DFT results

## trigonal Au2CuIn intermetallic (space group P3m1, #156)
GGA-PBEsol results
enthalpy of formation: 0.07 eV/atom

## monoclinic lanthanum scandium tantalum oxide (LaScTa2O8) (space group P2, #3)
GGA-PBEsol results
remark: doubtful
CBM effective mass: 2.38 m0

## marcasite-type iron diselenide, (010) biaxial strain, ε = -1%
GW (G0W0 from PBE) results
computed minimum direct band gap: 0.864 eV

## Sn3CGe2 (space group P3m1)
GGA-PBE results
enthalpy of formation: 0.48 eV/atom

## V2Se5 (space group Cmmm)
GGA-PBEsol results
mass density: 4.750 g/cm^3
average nearest-neighbor distance: 2.366 Å
cell parameter a: 4.824 Å
lattice parameter b: 15.29 Å
unit-cell edge length c: 4.708 Å
min. NN distance for V: 2.306 Å

## Pb2ZrSnO6 (space group Pmm2)
GGA-PBE results
CBM effective mass: 0.46 m0

## orthorhombic SiC2O6 (space group C222, #21)
HSE results
computed bandgap energy: 8.68 eV

## GeSiC2 (space group P-4m2)
r²SCAN+rVV10 results
enthalpy of formation: -0.03 eV/atom

## smithsonite (zinc carbonate), uniaxial strain ε = -1.2% along [0001]
GGA-PBEsol results
E_strained − E_unstrained: 0.635 meV atom⁻¹
uniaxial normal stress (compression negative): -1.456 GPa

## cubic perovskite strontium titanate
GGA-PBEsol results
remark: without LO-TO splitting
top zone-centre optical mode: 533 cm-1
observed: highest zone-centre phonon = 546.1 cm⁻¹ (cubic perovskite, single crystal, 300 K, FTIR reflectivity)

## tetragonal Eu2SeTe (space group P4/mmm, #123)
GGA-PBEsol results
volume: 29.6 Å^3/atom

## AlIn3Sb4 (space group P-43m)
WC results
remark: without LO-TO splitting
top zone-centre optical mode: 294 cm-1

## cubic calcium chloride (CaCl2) (space group Fm-3m, #225)
AM05 results
computed minimum direct band gap: 4.837 eV
observed: CaCl2 (Pnnm): band gap = 10.5 eV (single crystal, XPS and quantum yield)

## rhombohedral strontium hafnium hydride (SrHfH6) (space group R-3m, #166)
rSCAN results
density of states within about 0.2 eV of the Fermi energy: 0.061 states/eV per atom

## monoclinic barium lead zirconium oxide (BaPbZr2O6) (space group Cm, #8)
GGA-PBEsol results
volume: 14.5 Å^3/atom

## SnGe2Si3N8 (space group Pm), +2.4% biaxial strain in the (001) plane, other dimensions held
GGA-PBEsol results
average nearest-neighbor distance: 1.795 Å
distance from nitrogen to the closest atom in its first coordination shell: 1.698 Å
distance from nitrogen to the furthest atom in its first coordination sphere: 2.022 Å